Task: estimate the HSE06 result for Au4Cu3Hg [I4/mmm] (remark: without LO-TO splitting).
Answer: top zone-centre optical mode 184 cm⁻¹

Q: What does HSE06 give for InAl2NAsP [Pm]?
A: The calculated min. direct gap is 0.323 eV.

Q: What does r2SCAN give for the Ta-Mn-Ir compound TaMnIr6 [P4/mmm, tetragonal] (spins up-up-down)?
A: The net magnetic moment μ is 0.14 μ_B/atom.

Task: estimate the r2SCAN result for CdNiO2 [Pmmm].
Answer: net magnetic moment μ 0.00 μ_B/atom

Task: estimate the r2SCAN result for the lead zirconium titanium oxide Pb2ZrTiO6 [Fm-3m, cubic].
Answer: calculated min. direct gap 2.917 eV

Q: What does LDA+SOC give for the vanadium manganese germanide VMn2Ge [P4/mmm, tetragonal] (-1.2% biaxial strain in the (100) plane)?
A: The D(E) averaged from about 0.2 eV below to about 0.2 eV above EF is 0.893 states/eV per atom, the max. atomic spin moment ms is 0.507 Bohr magnetons and the largest orbital moment magnitude on any atom is 0.009 Bohr magnetons.

Q: What does PBEsol give for the titanium selenide Ti3Se5 [C2/c, monoclinic]?
A: The volume is 19.8 Å³/atom.

Task: estimate the r2SCAN result for Ni5Cu4Ge2Sb [P3m1] (remark: doubtful: the cells may differ in a second way, such as a distortion that only some of them made, so their differences needn't come from the stated change).
Answer: ΔHf -0.04 eV/atom

Q: What does PBEsol give for Au2CuZrTe4 [I-42m]?
A: The D(E) averaged from about 0.2 eV below to about 0.2 eV above EF is 0.798 states/eV per atom.

Task: estimate the mBEEF result for the lithium silver chromium oxide LiAgCrO4 [I-4, tetragonal] (on the lattice of LiAgMoO4).
Answer: calculated bandgap energy 1.98 eV

Q: What does PBEsol give for D03 Mn3Si (remark: doubtful)?
A: The net magnetic moment μ is 0.27 μ_B/atom.

Q: What does PBEsol give for the potassium thallium chloride KTlCl4 [I41/a, tetragonal] (+4.5% biaxial strain in the (100) plane)?
A: The volume is 31.5 Å³/atom.
In experiments on unstrained KTlCl4 (I41/a), the volume is 30.33 Å³/atom (diffraction).

Task: estimate the r2SCAN result for the cobalt hafnium germanide Co6HfGe4 [P-6m2, hexagonal].
Answer: volume 12.6 Å³/atom

Task: estimate the PET-OMat-S (machine-learned potential) result for the cobalt hafnium fluoride CoHfF6 [R-3, rhombohedral].
Answer: incompressibility 34 GPa

Task: estimate the B1WC result for the silver copper yttrium telluride Ag3CuY4Te8 [P-4, tetragonal] (on the lattice of Ag3CuIn4Te8).
Answer: calculated min. direct gap 2.418 eV

Q: What does HSE06 give for the Co-Ga-Al compound Co4Ga3Al [R-3m, rhombohedral]?
A: The D(E) averaged from about 0.2 eV below to about 0.2 eV above EF is 0.252 states/eV per atom.